When the second intermediate in the aqueous cleavage of the Ga-O bond of Ga(OH)2(H2O)-OSn(OH)3 (a cluster model of an oxide of In, Ga, Zn or Sn, such as IGZO or ITO) by oxalic acid (3 further explicit waters, etchant at 1 mol/L, a path on which the metal first binds the new group; at this point: with the bond whole and a new group other than water on the metal) is calculated with B3LYP-D4/C-PCM, the internuclear distance of the scissile Ga–O bond to the leaving group is 1.925 Å.
We ran r²SCAN+rVV10 on the etch step (*Si)2SiCl2 → the surface without it + SiCl2(g) (SiCl2 leaving; once the site has reacted with 1 HCl) on mono-H-terminated Si(100)-(2×1) (one H bonded to each dimer atom) (1.18 nm² cell) (remark: this method missed its lab check on desorption) and found that its ΔEr for forming the separated products is 3.50 eV and its desorption energy of the volatile product is 0.44 eV.
When a free-standing (100) film of 2 cation layers cut from antipolar orthorhombic (Pbca) ZrO2 (indexed on a 10.1 × 5.3 × 5.1 Å cell, bare) is calculated with HSE06 on r²SCAN+rVV10 geometries (remark: this method missed its lab check; the k-mesh can miss a band edge), the ionization energy (IE) from the bulk VBM to the mean vacuum level of the two faces is 8.06 eV.
We ran r²SCAN-D4//ωB97X-D3(BJ) on the gas-phase dissociative electron attachment e⁻ + BMe(NMe2)2 → BMe(NMe2)⁻ + NMe2 (remark: not checked against measurements) and found that its thermodynamic threshold energy at 0 K is 4.52 eV.
When In_1 on monolayer MoS₂ is calculated with DFT-PBEsol (remark: the same calculation in r2SCAN+rVV10 missed its lab check on barriers), the hopping barrier along the easiest diffusion direction is 0.083 eV.
We ran RPBE on the Alᵢ defect in PdAl [P2₁3, no. 198] (remark: not checked against measurements; its lowest form is Al on Pd's site plus Pd interstitial) and found that its effective defect formation energy in the stoichiometric compound at 300 °C is 3.41 eV.
We ran DLPNO-CCSD(T)/CBS//B3LYP-D4 plus ωB97M-V/SMD solvation on the aqueous-phase reaction HF + Si(OH)(CH₃)₂(OSi(OH)₃) → SiF(OH)(CH₃)₂ + Si(OH)₄ (undissociated molecules at 1 mol/L in pure water, no explicit solvent) (remark: checked against only a few measurements; the continuum hydrates HF too weakly) and found that its change in Gibbs energy on reaction at 25 °C is -37.4 kJ mol⁻¹.
When the reaction Si-O + HCl → Si-Cl + H-O of one molecule with one Si-O bond in F-doped silicon oxide (SiOF) with 7 at.% F (amorphous Si₃₆F₈O₆₈ model) (at one 1.62 Å bond picked as typical, with the attacked Si bonded to 4 O, and the leaving O to 2 Si at an angle of 142° to the bond, with the molecule beside it, before it reacts) is calculated with r²SCAN+rVV10 (remark: the glass is a bond-switching model), the leaving-group distance d(Si–O_lg) at the attacked Si is 1.62 Å, the Si(attacked)–Cl(molecule) distance is 5.74 Å, the r(Cl_mol···H_transferred) is 1.29 Å and the distance between the leaving O and the transferred H is 5.73 Å.
When gaseous Ta(NEt)F3 (name: (ethylimido)trifluorotantalum) is calculated with r²SCAN-D4//ωB97X-D3(BJ) (remark: not checked against measurements), the vertical IP is 9.64 eV, the first adiabatic ionization energy is 9.00 eV, the EA_ad is 0.60 eV and the vertical detachment energy of the anion is 2.00 eV.
We ran scalar-relativistic MP2 on an isolated pair of neutral Cd and Cs atoms (lowest electronic state found, spin-unrestricted) (remark: unlike r2SCAN's) and found that its net number of unpaired electrons at 0.5 Å is 1 and its net number of unpaired electrons at 0.7 Å is 1.
When a Zn atom (bonded to 4 O at 1.93 to 2.01 Å) (the lower in coupling of 2 such) in a-InZnO (In:Zn = 1:1) (defect-free, quenched sample 2) is calculated with r²SCAN with semicore states (remark: such values missed their lab check; a learned potential made the glass), the zinc-67 quadrupolar coupling C_Q is 12.8 MHz.
When heavily doped InGaZnO₄ (R3m) in which 1.4×10²¹ hafnium atoms per cm³ replace 11.1% of the indium atoms (crystal with Ga and Zn in separate layers, periodic array of neutral dopants, at the undoped r2SCAN lattice, site symmetry m) is calculated with DFT (r2SCAN) (remark: not checked against measurements; the cell's shape limits the site symmetry; another form is close in energy, and other methods may prefer it), the mean Hf nearest-neighbour bond length is 2.101 Å, the min. NN distance of Hf is 2.098 Å, the d_max(Hf–NN) is 2.107 Å, the off-site displacement of the hafnium atom is 0.05 Å and the average bond length of the replaced host atom before doping is 2.188 Å.
When interstitial Ti in wurtzite GaN [P63mc] (charge +1, spin 3/2, about C3v symmetry, nucleus: Ti with 6 N at 2.18 to 2.38 Å and 6 Ga at 2.34 to 2.56 Å, part of the defect and with the most spin) is calculated with DD-PBE0 on HSE06 geometries (remark: transition-metal guests' couplings missed their lab check; the ground state is unsure; the orbital term is left out, and may be large), the dipolar hyperfine constant T for ⁴⁷Ti (A∥ = a_iso + 2T) is -0.47 MHz.
We ran r²SCAN-D4//ωB97X-D3(BJ) on the gas-phase dissociation VO(OiPr)2 → VO(OiPr) + OiPr (remark: not checked against measurements) and found that its 0 K bond dissociation energy is 4.72 eV.
When NEt3 adsorbed on amorphous SiO2 with 4.1 OH per nm² (coverage 0.69 per nm², reacted: C6H16N (with H from the surface, unbound)) is calculated with HSE06-D3//r²SCAN+rVV10 (remark: the same calculation in r2SCAN+rVV10 missed its lab check; one small patch, and a learned potential made the glass; the surface is metastable, as it has a lower form; other products may be lower), the reactive adsorption energy E_ads vs. gas-phase adsorbate (more negative = stronger binding) is -1.52 eV.
We ran DFT (r2SCAN) on an O vacancy in amorphous In-Ga-Zn oxide (In:Ga:Zn = 2:1:3) (mean over sites, Fermi level at the conduction band minimum, against ½O2) (remark: a learned potential made the glass; not checked against measurements; some of its traps are shallow in r2SCAN, and may ionise in a larger cell) and found that its E^f (q = 0) is 3.63 eV.
When H2 adsorbed on amorphous Al2O3 with 7.2 OH per nm², carrying the product of O-H* + RuO4 → O-RuO3(OH)* (1.11 nm² cell) is calculated with transition-state theory on optB88-vdW//r²SCAN+rVV10 (remark: not checked against measurements; one patch of a glass that a learned potential made; the slab has a lower form), the Arrhenius activation energy Ea,des for desorption of the intact molecule, T = 250 °C is 0.04 eV, the common logarithm of k_des in s⁻¹ for the molecularly adsorbed species leaving intact at 150 °C is 12.5, the common logarithm of k_des in s⁻¹ for the molecularly adsorbed species leaving intact at 250 °C is 12.6, the common logarithm of k_des in s⁻¹ for the molecularly adsorbed species leaving intact at 350 °C is 12.7 and the common logarithm of k_des in s⁻¹ for the molecularly adsorbed species leaving intact at 450 °C is 12.7.
We ran r²SCAN on r²SCAN+rVV10 geometries on the reaction Si-O + NH3 → Si-NH2 + H-O of one molecule with one Si-O bond in amorphous phase of Al₂SiO₅ (at one 1.66 Å bond picked as typical, with the attacked Si bonded to 4 O, and the leaving O to 1 Si and 2 Al at angles of 106° and 116° to the bond) (remark: the same calculation in r2SCAN+rVV10 missed its lab check on reaction energies; a learned potential made the glass; other bonds change too; the search is unsure in glasses with a metal; the attacked bond doesn't fully break) and found that its reaction energy relative to the gas-phase molecule and the pristine glass (negative = exothermic) is 1.53 eV.
When an O atom (bonded to 4 Zn; 3.38 Å from the defect) at interstitial H (charge +1; as a hydroxyl; nearest metals Ga at 2.3 Å, Zn at 2.6 Å, Ga at 2.7 Å, Zn at 2.9 Å and Zn at 3.1 Å) in a-GaZnO (Ga:Zn = 1:5) is calculated with DFT (r2SCAN) (remark: such values missed their lab check; a learned potential made the glass), the ¹⁷O C_Q is -1.58 MHz and the electric field gradient asymmetry parameter is 0.83.
When the gas-phase reaction AlMe2(dmp) → AlMe2 + dmp (dmp: 3-dimethylaminopropyl) is calculated with a collision-limit estimate on r²SCAN-D4//PBE0-D3(BJ) (remark: not checked against measurements), the upper-limit estimate of log10(k∞ / s⁻¹) at T = 200 °C is -22.9, the upper-limit estimate of log10(k∞ / s⁻¹) at T = 300 °C is -15.2 and the upper-limit estimate of log10(k∞ / s⁻¹) at T = 400 °C is -9.9.
We ran r²SCAN+rVV10 on rescaled r²SCAN geometries on Mo₃Si [Pm3̄n, no. 223] and found that its formation energy from the elements is -0.3 eV per atom. When it is measured, the formation enthalpy is -122 kJ/mol (molten-electrolyte EMF).
We ran DFT-PBEsol on an interstitial F atom at the coincidence interface formed by the NiAl(110) and Ru(0001) surfaces (one solute atom per 0.93 nm², matched at 8:15 surface cells, rotated by 30°, Ru strained by -0.2% and -2.2%) (remark: not checked against measurements; an idealized interface, with no sites tried inside the Ru) and found that its interstitial segregation energy from bulk NiAl at the lowest-energy segregation site (negative if exothermic) is -0.85 eV.
We ran r²SCAN ΔSCF on r²SCAN+rVV10 geometries on a C atom (bonded to O and Mo, and to 2 Co of the surface) of intact adsorbed Mo(CO)6 on clean Co(0001) (coverage 1.19 per nm²) (remark: not checked against measurements; at best metastable, as a reacted form is lower) and found that its C 1s core-level shift (work function of the adsorbate-free surface added) with respect to C bound to O and Mo in gaseous molybdenum hexacarbonyl is -2.75 eV, its initial-state part of the C 1s shift (relative to C bonded to O and Mo in gaseous hexacarbonylmolybdenum, after adding the adsorbate-free surface's work function) is 0.32 eV and its final-state (screening) part of the C 1s shift (relative to C bonded to O and Mo in gaseous hexacarbonylmolybdenum, after adding the adsorbate-free surface's work function) is -3.07 eV.
We ran r²SCAN+rVV10 on rescaled r²SCAN geometries on B bound to the Si vacancy in RuSi [Pm3̄m, no. 221] (remark: not checked against measurements) and found that its log10 of the vacancy-to-host-atom ratio at which half of the boron is trapped at 100 °C is -22.1, its log10 of the vacancy-to-host-atom ratio at which half of the boron is trapped at 400 °C is -12.7 and its log10 of the vacancy-to-host-atom ratio at which half of the boron is trapped at 800 °C is -8.4.